crystal & symmetry & system & theory & remark & result & expt. \\
\hline
ZnGeN2 & R-3m & - & PET-OMAD-S+D3(BJ) (machine-learned potential) & - & average volume per atom 9 A^3/atom & ZnGeN2 (Pna21): volume = 11.40 Å³/atom (diffraction) \\
rhombohedral Hf$_2$NiSn$_3$ & R$\bar{3}$m, rhombohedral & - & rMS-RPBEl & - & formation energy -0.2 eV/atom & - \\
orthorhombic IrMo$_2$Rh & Pmm2, orthorhombic & - & PBEsol & - & Hill-averaged Poisson ratio 0.272; longitudinal sound velocity v$_l$ (polycrystalline) 6.234 km s⁻¹; aggregate shear-wave velocity V$_S$ 3.489 km s⁻¹; Debye temperature Θ$_D$ from the average sound velocity 475.3 K & - \\
Hf8In & I4/mmm & - & r²SCAN+SOC & doubtful: it includes the strain energy of another functional's geometry & formation energy -0.1 eV/atom & - \\
monoclinic Hf$_2$SSe$_5$Zr & Cm, monoclinic & - & HSE06+D3 & - & average volume per atom 25 A^3/atom & - \\
rhombohedral Hg$_3$MgSeTe$_3$ & R3m, rhombohedral & - & PET-MAD-S 1.6 (machine-learned potential) & - & minimum optical phonon frequency ω$_{min}$ at the Γ point (imaginary modes negative) 19.03 cm-1 & - \\
tetragonal In$_2$Ti$_3$W & P4/mmm, tetragonal & - & r2SCAN & doubtful & Drude plasma energy ħω_p along the c axis 1.342 eV & - \\
tetragonal Cd$_2$CuTi$_2$Zr & I4/mmm, tetragonal & - & r²SCAN+D3(BJ)-ATM & - & computed E$_{gap}$ 0.0 eV & - \\
rhombohedral Cd$_2$SeTe$_4$Zn$_3$ & R3m, rhombohedral & - & Stillinger-Weber (force field) & - & elastic stiffness constant C$_{44}$ 19.17 GPa; Hill-averaged Poisson ratio 0.310; longitudinal sound velocity v$_l$ (polycrystalline) 3.714 km s⁻¹; aggregate shear-wave velocity V$_S$ 1.950 km s⁻¹; Debye temperature Θ$_D$ from the average sound velocity 210.6 K & - \\
trigonal AsGaIn$_2$Sb$_2$ & P3m1, trigonal & +0.75% equibiaxial strain in (0001) & HSE06 & - & computed E$_{gap}$ 0.0 eV & - \\
monoclinic AlAs$_4$Ga$_2$In & Cm, monoclinic & - & PET-OMAD-S (machine-learned potential) & - & formation energy -0.3 eV/atom & - \\
rhombohedral GeS$_4$Sc$_2$ & R3m, rhombohedral & - & HSE03 & - & computed direct band gap 1.433 eV & - \\
tetragonal CdCu$_2$GeTe$_4$ & I$\bar{4}$2m, tetragonal & - & HSE03 & - & computed E$_{gap}$ 0.5 eV & - \\
rhombohedral CsO$_3$RbSn$_2$ & R$\bar{3}$m, rhombohedral & -1.6% equibiaxial strain in (10$\bar{1}$0) & PBEsol & - & minimum optical phonon frequency ω$_{min}$ at the Γ point (imaginary modes negative) 41.10 cm-1 & - \\
delafossite AgAlO$_2$ & R$\bar{3}$m, rhombohedral & -1.5% equibiaxial strain in (10$\bar{1}$0) & SCAN & - & computed E$_{gap}$ 1.9 eV & unstrained AgAlO2 (3-layer polytype, R-3m): band gap = 3.2 eV (powder, diffuse reflectance) \\
VZrCrRu & P4mm & - & OFR2 & - & formation energy -0.2 eV/atom & - \\
rhombohedral Mg$_4$O$_5$Zn & R3m, rhombohedral & - & PBEsol & - & G$_{Hill}$ 44.30 GPa; Hill-averaged Young's modulus 118.8 GPa; elastic stiffness constant C$_{11}$ 207.8 GPa; elastic stiffness constant C$_{12}$ 92.85 GPa; elastic stiffness constant C$_{13}$ 72.80 GPa & - \\
Mg2SnSiN4 & I-42m & at 15 GPa & r2SCAN & - & unit cell dimension a 4.403 Å; lattice constant c 9.209 Å; mass density 4.677 g/cm3; mean nearest-neighbor separation 1.837 Å; shortest center-to-vertex distance in the Si coordination polyhedron 1.731 Å; first-shell Si bond distance (max.) 1.731 Å & - \\
monoclinic Ba$_2$SiTe$_4$ & P2$_1$/m, monoclinic & - & PBEsol & - & formation energy -1.1 eV/atom & - \\
SrMgCdInSn & C2 & - & r2SCAN & - & average volume per atom 28 A^3/atom & - \\
hexagonal Al$_4$C$_4$Si & P6$_3$mc, hexagonal & uniaxial [1$\bar{1}$00] strain of +3%, laterally clamped & PBEsol & - & strain energy E$_s$ 10.79 meV per atom; uniaxial stress (tension positive) 9.977 GPa & - \\
trigonal AlInO$_6$W & P312, trigonal & -1% equibiaxial strain in (10$\bar{1}$0) & PBEsol & without LO-TO splitting & highest phonon wavenumber at q = 0 (without LO–TO splitting) 844 cm-1 & - \\
monoclinic BGa$_3$N$_2$P$_2$ & Pm, monoclinic & - & PET-OMat-S (machine-learned potential) & - & formation energy -0.3 eV/atom & - \\
tetragonal GaN$_4$PZn$_2$ & I$\bar{4}$, tetragonal & +1% equibiaxial strain in (001) & HSE06 & - & minimum optical phonon frequency ω$_{min}$ at the Γ point (imaginary modes negative) 177.3 cm-1 & - \\
CuAuZnPbSe4 & I-4 & - & PET-MAD-S 1.6 (machine-learned potential) & - & G$_{Hill}$ 14.94 GPa; Hill-averaged Young's modulus 40.93 GPa; elastic stiffness constant C$_{11}$ 62.53 GPa; elastic stiffness constant C$_{12}$ 48.65 GPa; elastic stiffness constant C$_{13}$ 46.13 GPa; elastic stiffness constant C$_{33}$ 62.86 GPa & - \\
rhombohedral NiSi$_2$Sr & R$\bar{3}$m, rhombohedral & - & LDA (VWN) & - & density of states N(E) averaged over approximately E$_F$ ± 0.2 eV 0.323 states/eV per atom; Fermi velocity averaged over the Fermi surface 6.236 10⁵ m/s & - \\
VMnZn & I4mm & - & MACE-MPA-0 (machine-learned potential) & - & elastic stiffness constant C$_{44}$ 85.09 GPa; Hill-averaged Poisson ratio 0.261; longitudinal sound velocity v$_l$ (polycrystalline) 5.569 km s⁻¹; aggregate shear-wave velocity V$_S$ 3.168 km s⁻¹; Debye temperature Θ$_D$ from the average sound velocity 446.1 K & - \\
Nb3V3Al2 & I4mm & - & LDA & - & formation energy -0.1 eV/atom & - \\
β-MoSi$_2$ & P6$_2$22, hexagonal & +1.2% equibiaxial strain in (10$\bar{1}$0) & PET-OMat-S+D3(BJ) (machine-learned potential) & without LO-TO splitting & highest phonon wavenumber at q = 0 (without LO–TO splitting) 416 cm-1 & unstrained MoSi2 (I4/mmm): highest zone-centre phonon = 440 cm⁻¹ (Raman scattering) \\
tetragonal AlSb & P4$_2$/mnm, tetragonal & - & HSE06 & doubtful: it includes the strain energy of another functional's geometry & formation energy -0.2 eV/atom & AlSb (F-43m): formation enthalpy = -50.4 kJ/mol, or -0.261 eV/atom (298 K) \\
triclinic Br$_3$ClS$_4$Zr$_2$ & P1, triclinic & - & SevenNet-l3i5+D3(BJ) (machine-learned potential) & - & average volume per atom 25 A^3/atom & - \\
wolframite-type MoNiO$_4$ & - & +2% equibiaxial strain in (010) & PBEsol & not the ground state & average volume per atom 10 A^3/atom & - \\